Computed values

* CuPtSn₂ (space group Pnnm), (010) surface plane, 7.0 Å thick: PBE work function 4.10 eV
* ordered Ga₀.₂Al₀.₈P (space group Imm2), (100) surface plane, 3.9 Å thick: revPBE+D3(BJ) E_vac − E_CBM 3.64 eV
* As₄Br₃P₃ (space group Cm), 2D form, number of layers: 2: PBE+D3(BJ) (remark: doubtful) E_vac − E_CBM 4.58 eV
* SeTe₂ (space group C2), (100) surface plane, 7.2 Å thick: PET-OMat-S (machine-learned potential) surface energy per unit area 0.09 J/m^2
* rutile-type O₂Si, (100) surface plane, 14.7 Å thick: HSEsol computed E_g (direct) 6.479 eV; vs experimental value: bulk O2Si (P42/mnm): optical gap = 8.75 eV (single crystal, 290 K, optical absorption threshold)
* chalcopyrite CdGeP₂ (space group I4̄2d), (110) surface plane, 10.1 Å thick: HSE06@PBE ionisation energy 5.79 eV
* TiRuO4 (space group P-421m), (100) surface, 4.6 Å film: PBEsol surface energy per unit area 1.38 J/m^2
* LiCoPO4 (space group I-4), (100) surface, 7.1 Å film: PET-OMat-S (machine-learned potential) surface energy per unit area 0.63 J/m^2
* Fe₆Ge₂LiSi₂ (space group R3m): LAK (remark: doubtful: it includes the strain energy of another functional's geometry) ΔE_f 0.06 eV atom⁻¹
* SiC (space group Cm): HSE06@PBE computed largest eigenvalue gap in the neighborhood of the Fermi level 3.032 eV, computed energy of the lowest unoccupied state relative to the highest occupied state 3.032 eV; vs experimental value: SiC (4H, P63mc): band gap = 3.28 eV
* ordered Na₂Mo₀.₅W₀.₅O₄ (space group F4̄3m): r2SCAN directionally averaged hole effective mass (harmonic mean) 6.021 m_0, Γ-point frequency of the computational cell's topmost phonon branch 940.5 1/cm, energy relative to the composition-weighted average of Na₂WO₄ and Na₂MoO₄ in their Fd3̄m forms -0.093 meV/atom
* Hf3InN4 (space group Pm-3m), P substituting for N (next to 6 Hf), 1 in 16: PBEsol mean density of states in a window of roughly ±0.4 eV centred on E_F 0.285 states/eV per atom
* ordered Sc₀.₅In₀.₅N (space group P4/mmm), (110) surface plane, 4.5 Å thick: HSE06 computed bandgap 0.82 eV
* rock-salt MgSe: PBE (remark: doubtful: it includes the strain energy of another functional's geometry) ΔE_f -1.24 eV atom⁻¹; vs experimental value: formation enthalpy = -272 kJ/mol, or -1.41 eV/atom (NaCl type (B1), 298 K)
* cubic CTi: MACE-MPA-0 (machine-learned potential) isotropic shear modulus μ (Hill approximation) 204.0 GPa, polycrystalline Young's modulus (Hill) 490.5 GPa, elastic tensor component C11 604.6 GPa, elastic tensor component C12 109.6 GPa, elastic tensor component C44 179.2 GPa, ν_H 0.202; vs experimental value: shear modulus = 182 GPa (cubic, polycrystal, 293 K, isotropic average from single-crystal data), Young's modulus = 450 GPa, C11 = 514.5 GPa, C12 = 113 GPa (NaCl structure), C44 = 180.9 GPa (single crystal, 298 K), Poisson's ratio = 0.19 (face centered cubic)
* AlCInO (space group P3m1), tin at the indium position, sublattice concentration 1/9: PBEsol lattice parameter a 3.432 Å, lattice parameter c 5.372 Å, average distance from the dopant site to its 4 nearest neighbors 2.099 Å, relative variation of the volume per atom 0.206 %
* CoCu₅S₈ (space group R3̄m): LDA (remark: doubtful: it includes the strain energy of another functional's geometry) energy relative to the composition-weighted average of Co₃S₄ and Cu₃S₄ in their Fd3̄m forms -29.55 meV/atom
* FeMnO₈S₂ (space group C2/m): PBE ΔE_f -1.34 eV atom⁻¹
* Si3C2Ge (space group Pmm2), neutral Si vacancy (site 1 of 4), 24-atom cell: PBEsol average nearest-neighbor outward relaxation at the defect site 0.019 Å, largest host-atom relaxation distance 1.887 Å
* Al₃AsGa₃P₅ (space group Cm): SevenNet-l3i5 (machine-learned potential) isotropic shear modulus μ (Hill approximation) 39.06 GPa, polycrystalline Young's modulus (Hill) 100.3 GPa, Γ-point frequency of the computational cell's topmost phonon branch 403.2 1/cm, energy relative to the composition-weighted average of GaAlAs₂ and GaAlP₂ in their P1 forms 1.873 meV/atom, ν_H 0.284, estimated Vickers hardness (empirical correlation) 5.898 GPa
* Al₂PbS₄ (space group Cccm), zinc at the aluminum position, sublattice concentration 1/8: PBEsol lattice parameter a 5.942 Å, b-axis lattice constant 10.22 Å, lattice parameter c 10.24 Å, average distance from the dopant site to its 4 nearest neighbors 2.339 Å, relative variation of the volume per atom -1.362 %
* Mn₆Se₅Te (space group R32): r2SCAN largest single-site spin moment (m_max) 4.276 μ_B
* Ge₃PbSi₂ (space group Cm), aluminum at the silicon position (site 2 of 4), 25% Al-doped: r2SCAN mean density of states in a window of roughly ±0.4 eV centred on E_F 0.174 states/eV per atom
* COZr₂ (space group P4/mmm), (110) surface plane, 6.9 Å thick: PBEsol work function 2.73 eV
* GePbS₃ (space group P2₁/c), 2D form, number of layers: 2: LDA ionisation energy 6.10 eV
* I₂Pb (space group Cmce), 2D form, number of layers: 4: rev-vdW-DF2 ⟨d_NN⟩ 3.245 Å, geometric thickness (center to center of the outermost atoms) 25.52 Å, mean interlayer d-spacing 7.236 Å
* Si₄TaTi (space group C2), molybdenum at the titanium position, sublattice concentration 1/5: PBEsol mean density of states in a window of roughly ±0.4 eV centred on E_F 0.420 states/eV per atom
* Hg2ZnTe3 (space group Imm2), (010) surface, 13.8 Å film: PET-OMat-S (machine-learned potential) surface energy per unit area 0.10 J/m^2
* ordered Ge₀.₇₅Si₀.₂₅ (space group R3̄m), neutral interstitial germanium, Si-rich environment, 32 atoms per supercell: SevenNet-l3i5 (machine-learned potential) formation energy E_f 2.63 eV
* ordered Na₀.₅Li₀.₅Ta₀.₅Nb₀.₅O₃ (space group R3): r2SCAN+D3(BJ) atomic volume 11.2 Å3/atom
* CuNi₂ (space group P3̄m1), (112̄0) surface plane, 6.3 Å thick: LDA mean density of states in a window of roughly ±0.2 eV centred on E_F 1.580 states/eV per atom, spin polarisation in the vicinity of the Fermi level -72.86 %, largest single-site spin moment (m_max) 0.701 μ_B
* NaCrS2 (space group P-3m1): MACE-MPA-0 (machine-learned potential) atomic volume 18.4 Å3/atom; vs experimental value: NaCrS2 (R-3m): volume = 17.77 Å³/atom (300 K, diffraction)